First-principles data

| Crystal | Symmetry | Case | Theory | Remark | Result | experimental value |
|---|---|---|---|---|---|---|
| CdZn4S4Se | R3m | -1.2% uniaxial strain along [11-20] | PBEsol | - | strain energy Es 0.829 meV/atom; tension-positive uniaxial stress -0.955 GPa | - |
| RuOCl₂ | - | nanosheet | PBEsol | - | workfunction 5.76 eV | - |
| monoclinic ordered NbWS₃.₅Se₀.₅ | Pm | under uniaxial strain of -2.4% in the [100] direction | PBE+D3(BJ) | - | longest Se–X distance (X = first-shell neighbor) 2.572 angstrom; average strain perpendicular to the loading direction 0.425 % | - |
| monoclinic ordered In₀.₄Ga₀.₄Al₀.₂P | Cm | (010) in-plane biaxial strain of +1% | PBEsol | - | mean atomic volume 22.4 Å³ per atom | - |
| Co | Fm-3m | - | PBEsol | - | net magnetization 1.64 μB per atom | saturation moment per atom = 1.7 μB (close-packed cubic) |
| CuInSe2 | P-4m2 | +3% uniaxial strain along [001] | optB88-vdW | - | mean atomic volume 26.3 Å³ per atom | unstrained CuInSe2 (I-42d): volume = 24.26 Å³/atom (diffraction) |
| Ba2ZrTiO6 | Amm2 | -3% biaxial strain in the (001) plane | rigid-ion Morse (force field) | doubtful | strain energy Es 28.19 meV/atom; direction-averaged in-plane stress σip (positive for tension) -11.35 GPa | - |
| orthorhombic WTiO₄ | Cmmm | +1.2% shear deformation between [100] and [001] | vdW-DF-C09 | - | DOS near EF (about ±0.2 eV) 0.587 states/eV per atom; strain energy Es 0.601 meV/atom; shear stress 1.472 GPa | - |